Computed values

PET-OMat-S (machine-learned potential) run on Na3BiO4 (space group No. 65), -0.8% biaxial strain in the (001) plane finished: volume = 13.4 Å³ per atom [experiment: unstrained Na3BiO4 (P2/c): volume 13.08 Å³/atom (diffraction)]
revPBE run on SrCuSb (space group No. 194), -1% uniaxial strain along [0001] finished: energy relative to the unstrained cell = 0.475 meV/atom, uniaxial stress, positive in tension = -0.568 GPa
PBE+U run on TlCrVO5 (space group No. 31) finished: net magnetic moment = 0.25 μB per atom
GFN1-xTB (tight binding) run on rock-salt InAs (space group Fm-3m) finished: energy relative to the P4/mmm structure = -453.5 meV/atom
PBE+D3(BJ) run on BiNbBr8 (space group No. 12), -1.5% biaxial strain in the (001) plane finished: energy relative to the unstrained cell = 1.693 meV/atom, mean in-plane stress, positive in tension = -0.529 GPa
PW91 run on rhombohedral Bi (space group No. 166), at 3 GPa (remark: doubtful) finished: resistivity times mean free path, ρλ (along c) = 106.3 10⁻¹⁶ Ω m²
r²SCAN run on CdTe finished: elastic constant C44 = 19.87 GPa [experiment: C44 20.18 GPa (zinc blende, 298 K)]
PBEsol run on YAl5N6 (space group P2/m) finished: volume = 9.4 Å³ per atom
SevenNet-0 (machine-learned potential) run on Si5C3Ge2 (space group No. 119), -3% biaxial strain in the (001) plane (remark: doubtful: it relaxed to a cell whose proportions differ from the given one's by over 8%) finished: energy relative to the unstrained cell = 11.56 meV/atom, mean in-plane stress, positive in tension = -4.231 GPa
HSE06@PBE run on GeSe, ultrathin sheet, on the lattice of GeS finished: ionization potential = 3.64 eV
WC run on WC-type VN (space group No. 187) finished: mean Fermi velocity = 2.438 10⁵ m/s
rev-vdW-DF2 run on ZrTiInC (space group P-6m2) finished: density of states within about 0.2 eV of the Fermi level = 0.305 states/eV per atom